1. CoMn4B2P (I4/mcm, No. 140): DFT-PBE magnetic moment per atom 1.15 μB/atom
2. Ba2TiSnO6 (P4/mmm): LAK electron effective mass m* 0.40 m0
3. TaSbO5 (Pmmm, No. 47): mBJ calculated energy gap 1.81 eV
4. MgGeO2 (P4mm, No. 99): rev-vdW-DF2 electron effective mass m* 0.73 m0
5. calcium-ferrite-type Co2CaO4: PBE+U E_f -1.91 eV atom⁻¹
6. CdBaOSe (Pm, No. 6): DFT-PBE crystal density 5.738 g/cc, mean nearest-neighbour (NN) spacing 2.443 Å, a 7.160 Å, unit-cell parameter b 3.919 Å, lattice constant c 14.30 Å, lattice angle β of the conventional cell 96.07 deg
7. Ti3SrBa2O9 (P3m1, No. 156): WC (remark: doubtful: it includes the strain energy of another functional's geometry) E_f -3.38 eV atom⁻¹
8. Bi2Te2ClI (P3m1, No. 156): PBE+D3(BJ) (remark: doubtful) average high-frequency dielectric constant 10.90, n_avg (long-wavelength limit, mean over directions) 3.301
9. antiperovskite AlTi3N, +2% uniaxial strain along [110]: DFT-PBEsol min. optical phonon freq. at Γ (imag. as negative) 175.7 cm^-1
10. HfSiC2 (P6_3mc, No. 186): PET-OMAD-S (machine-learned potential) compression modulus 165 GPa
11. Al10W3TaTi2 (P4mm, No. 99): DFT-PBEsol electronic density of states near the Fermi level (within about 0.4 eV) 0.503 states/eV per atom
12. Ge2Sc2S2Te3 (Cm, No. 8), at 1.5 GPa: DFT-PBE average volume per atom 25.6 Å³ per atom
13. γ-dimagnesium silicate, +1.8% shear strain between [001] and [110]: DFT-PBE min. optical phonon freq. at Γ (imag. as negative) 190.7 cm^-1
14. rock-salt PbTe (Fm-3m): PET-MAD-S 1.6 (machine-learned potential) average volume per atom 35.1 Å³ per atom [experimental value: volume = 33.61 Å³/atom (298 K, diffraction)]
15. BiScNa2Sb (P4/nmm, No. 129), +2.4% biaxial strain in the (001) plane: DFT-PBEsol strain perpendicular to the (001) plane -1.488 %
16. Li2LaAl (Fm-3m): DFT-PBE (remark: doubtful) Fermi velocity averaged over the Fermi surface 3.615 10⁵ m/s